First-principles data

- Ag2RbPS4 [I-42m]: DD-RSH-CAM calculated bandgap 2.92 eV
- KRuSe2 [R3m]: PBEsol+DMFT long-time d-shell moment in the paramagnet (maximum over sites) 0.430 μB, largest instantaneous d-shell magnetic moment 1.490 μB, ratio of the quasiparticle effective mass to the band mass 1.447
- Zr5In3 [Cmmm], at the lattice parameters of Ti5In3: PET-OMat-S (machine-learned potential) lowest Γ-point phonon frequency excluding acoustic modes (imaginary reported as negative) 87.92 1/cm
- ZrNb2WP4 [Pmm2], at the lattice parameters of TaNb2WP4: DFT (PBEsol) total EPC strength λ 0.192, electronic mean free path ℓ at room temperature 8.210 nm
- Hf3S4Te2 [P3m1]: r²SCAN+D3(BJ) ρ 6.784 g/cm^3, mean NN distance 2.615 Å, unit cell dimension a 3.728 Å, lattice parameter c 18.68 Å, d_avg (Hf site to first-shell neighbours) 2.545 Å
- titanium orthosilicate (TiSiO4) [F-43m]: r2SCAN meta-GGA calculated min. direct gap 4.765 eV
- Na2MgTiSe4 [I-4], at 1 GPa: r²SCAN+rVV10 (remark: doubtful: it relaxed to a cell whose proportions differ from the given one's by over 8%) volume per atom 26.7 Å^3/atom
- Ba3In2As2P2 [C2]: r2SCAN meta-GGA m_h* (harmonic average over directions) 0.386 m_e, highest Γ-point phonon frequency of the simulation cell 298.3 1/cm, ΔH_mix relative to Ba3In2P4 (C2/c) and Ba3In2As4 (C2/c) 3.582 meV/atom
- Na2GeN2 [I4/mmm], +1.5% equibiaxial strain in (100): SOGGA volume per atom 16.4 Å^3/atom
- CsRbHOCl [P1], -0.75% equibiaxial strain in (001): r2SCAN meta-GGA maximum first-shell Cl–neighbour separation r_max 2.848 Å, out-of-plane strain ε_⊥ for the (001) orientation 0.518 %
- calcite (calcium carbonate), at 16 GPa: HSE06 hybrid DFT (V − V_0)/V_0 -14.25 %
- YTeBr [Pmmn]: r²SCAN+D3(BJ) (remark: without LO-TO splitting) maximum zone-center phonon frequency (no LO-TO splitting) 199 1/cm
- Hf2Zn2Sn [Cmmm]: HSE06 hybrid DFT calculated bandgap 0.00 eV
- Rb2CsKAg4Se4 [C2/m]: HSE06 hybrid DFT average Se-site bond length (3 nearest neighbors) 2.643 Å
- pentacopper silicide (Cu5Si) [R32]: DFT (PBEsol) formation energy from the elements -0.09 eV atom⁻¹
- Mg3ZnO4 [Pmmm], +1.2% equibiaxial strain in (001): HSE06 hybrid DFT calculated bandgap 4.75 eV
- AgTaF6 [R-3m]: TASK (remark: doubtful) average electron effective mass 2.22 m_e
- NaLiMg2B2N4 [C222]: HSE06 hybrid DFT (remark: doubtful: it includes the strain energy of another functional's geometry) ΔH_mix relative to LiMgBN2 (I-4m2) and NaMgBN2 (I-4m2) -2.604 meV/atom
- BaIrGe [P4/nmm]: HSE06 hybrid DFT stiffness matrix element C33 23.32 GPa, stiffness matrix element C44 5.73 GPa, ν_VRH 0.234, v_L (polycrystal) 2.730 km/s, S-wave velocity of the polycrystalline material 1.608 km/s, elastic-constant Debye temperature T_D 172.1 K
- Mg3PtGa3Ge2 [P-62m]: r²SCAN-L volume per atom 17.6 Å^3/atom
- strontium zinc oxide (SrZnO2) [P4/mmm]: SevenNet-l3i5 (machine-learned potential) volume per atom 14.2 Å^3/atom; vs measured: SrZnO2 (Pnma): volume = 13.90 Å³/atom (diffraction)
- CaBi2S2O2 [Cm]: DFT (PBEsol) average electron effective mass 0.50 m_e
- Ga2NP [R3m], -1.5% equibiaxial strain in (0001): HSE06 hybrid DFT calculated bandgap 0.00 eV
- Mg2GaBiO6 [R3]: r2SCAN meta-GGA m_h* (harmonic average over directions) 1.948 m_e